| Compound | Symmetry | Case | Theory | Remark | Result | experiment |
|---|---|---|---|---|---|---|
| face-centered cubic cobalt | - | - | DFT (LDA) | - | density of electronic states g(E) within roughly 0.2 eV on either side of the Fermi level 1.289 states/eV per atom; mean carrier speed at the Fermi energy 3.411 10⁵ m/s; spin polarization near the Fermi level -48.78 %; polycrystalline shear modulus in the Voigt-Reuss-Hill approximation 134.3 GPa; Young's modulus (Voigt–Reuss–Hill average) 348.4 GPa; C11 393.9 GPa | Young's modulus = 199.7 GPa (β (fcc), 298 K), C11 = 225 GPa (298 K); Co (P63/mmc): shear modulus = 74.82 GPa (polycrystal, 298 K) |
| Ru (ruthenium) | - | - | DFT (r2SCAN) | - | density of electronic states g(E) within roughly 0.2 eV on either side of the Fermi level 0.786 states/eV per atom; mean carrier speed at the Fermi energy 6.680 10⁵ m/s; polycrystalline shear modulus in the Voigt-Reuss-Hill approximation 212.4 GPa; Young's modulus (Voigt–Reuss–Hill average) 527.3 GPa; C11 613.4 GPa; C12 192.6 GPa | shear modulus = 191.1 GPa (single crystal, Hill average of measured single-crystal constants), Young's modulus = 417 GPa (cph), C11 = 563 GPa (hcp, 300 K), C12 = 188 GPa (hexagonal, single crystal, 298 K) |
| NaAg3Al | P6/mmm | - | DFT (PBE) | - | density of electronic states g(E) within roughly 0.2 eV on either side of the Fermi level 0.270 states/eV per atom | - |
| rhombohedral bismuth | - | +4.5% [1-100]/[0001] shear strain | revPBE+D3(BJ) | doubtful: the k-mesh, or the interpolation on it, may be too coarse | density of electronic states g(E) within roughly 0.2 eV on either side of the Fermi level 0.073 states/eV per atom | - |
| TaVMoSi6 | P2, No. 3 | at 1.5 GPa | DFT (r2SCAN) | - | density of electronic states g(E) within roughly 0.2 eV on either side of the Fermi level 0.372 states/eV per atom | - |
| Li2FeCuO4 | I-4m2, No. 119 | - | DFT (r2SCAN) | - | density of electronic states g(E) within roughly 0.2 eV on either side of the Fermi level 0.248 states/eV per atom; spin polarization near the Fermi level -9.60 %; maximum site-projected spin moment 3.464 μB | - |
| TiMoN2 | P-6m2, No. 187 | biaxially strained by +1.6% in the (0001) plane, cell otherwise fixed | LAK | - | density of electronic states g(E) within roughly 0.2 eV on either side of the Fermi level 0.275 states/eV per atom; mean carrier speed at the Fermi energy 2.076 10⁵ m/s | - |
| Ti2ZrMoSi4 | Pm | - | DFT (r2SCAN) | - | density of electronic states g(E) within roughly 0.2 eV on either side of the Fermi level 0.499 states/eV per atom | - |
| Pt3CoGeSi3 | Pm, No. 6 | at 16 GPa | PW91 | - | density of electronic states g(E) within roughly 0.2 eV on either side of the Fermi level 0.271 states/eV per atom | - |
| HfMnGe | P-62m, No. 189 | [0001] axis strained uniaxially by +1.5% | DFT (PBEsol) | - | density of electronic states g(E) within roughly 0.2 eV on either side of the Fermi level 0.879 states/eV per atom; strain energy per atom 1.696 meV/atom; σ (uniaxial, tension positive) 1.925 GPa | - |
| LaTaCoAu | Amm2, No. 38 | - | DFT (PBEsol) | - | density of electronic states g(E) within roughly 0.2 eV on either side of the Fermi level 0.868 states/eV per atom; mean carrier speed at the Fermi energy 2.997 10⁵ m/s | - |
| Fe3Ni5 | Pmm2 | +1% biaxial strain in the (001) plane | DFT (PBE) | - | density of electronic states g(E) within roughly 0.2 eV on either side of the Fermi level 1.023 states/eV per atom; spin polarization near the Fermi level -66.04 %; maximum site-projected spin moment 2.689 μB; strain energy per atom 2.281 meV/atom; ⟨σ∥⟩ (tension positive) 3.294 GPa | - |